Crystal; Symmetry; System; Functional; Calculated direct band gap [eV]; experiment
ZnMg₃O₄; P4/mmm; -; WC; 3.229; -
lead selenide (PbSe); -; 2D sheet; HSE03; 1.558; -
La₂BeSb₂Te; P-6m2; at 1.5 GPa; HSE06@PBE; 1.538; -
In₂AgLiSe₄; I-4; -; HSE06@PBE; 1.688; -
aluminum nitride (AlN); P6₃/mmc; at 2 GPa; rev-vdW-DF2; 2.616; AlN (F-43m): smallest direct gap 5.93 eV (film, spectroscopic ellipsometry)
InGaAlP3; P3m1; -; HSE06@PBE; 1.622; -
SnHfSr₂O₆; P4/mmm; at 3 GPa; TPSS; 3.200; -
Pb2SbNbO6; Amm2; +1.2% biaxial strain in the (001) plane; HSE06@PBE; 1.569; -
AlLuGa₂O₆; R3; +2% uniaxial strain along [0001]; HSE06@PBE; 5.211; -
cadmium iodide (CdI₂); R3m; -; PBE+D3; 2.456; CdI2 (P63mc): smallest direct gap 3.8 eV (at an unstated temperature, by optical reflectivity, on a single crystal)
Zn2As2O7; C2/m; -1% uniaxial strain along [010]; DFT (PBE); 2.116; -
hafnium oxide (HfO₂); P4₂/nmc; +3% uniaxial strain along [100]; GW (G₀W₀@LDA); 6.368; unstrained HfO2 (phase not stated): smallest direct gap 5.9 eV